DFT results

Crystal	Symmetry	Case	Functional	Remark	Result	experimental value
TaCo₂Al	#123	-	DFT-r2SCAN	-	second-order elastic constant C12 102.7 GPa; second-order elastic constant C13 150.6 GPa; second-order elastic constant C33 300.8 GPa; second-order elastic constant C44 127.2 GPa; highest spin magnetic moment among all atomic sites 1.180 μB; Poisson's ratio from the Hill-averaged bulk and shear moduli 0.274	TaCo2Al (Fm-3m): ordered moment 0.75 μB (for Co)
Al₂AsSb	#115	-	revPBE	-	V/N 27.2 Å3/atom	-
LiAg₂Ge	#225	-	DFT (LDA)	-	V/N 15.0 Å3/atom	volume 15.82 Å³/atom (diffraction)
epsilon-Ti₂N	#136	-	revPBE	-	V/N 12.7 Å3/atom	volume 12.37 Å³/atom (diffraction)
W₂S₃Se	#164	(0001) plane strained biaxially by +2.4%	PBE0@PBE	-	theoretical energy band gap 1.75 eV	-
Ir₄GeSi	#187	-	DFT (LDA)	-	N(E) within ~0.2 eV of EF 0.517 states/eV per atom	-
Ge₂ZrSiO₆	#123	-	DFT-PBEsol	doubtful	directionally averaged hole effective mass (harmonic mean) 1.466 m_e	-
Ga2TeSe	P-6m2	P-6m2 order with 35% unlike pairs	PBE+D3(BJ)	doubtful: the gap is so narrow that the bands may be crossed or inverted	theoretical energy band gap 0.02 eV	GaTe0.5Se0.5 (alloy, monoclinic, C2/m): band gap 1.8 eV (nanostructure, photoluminescence)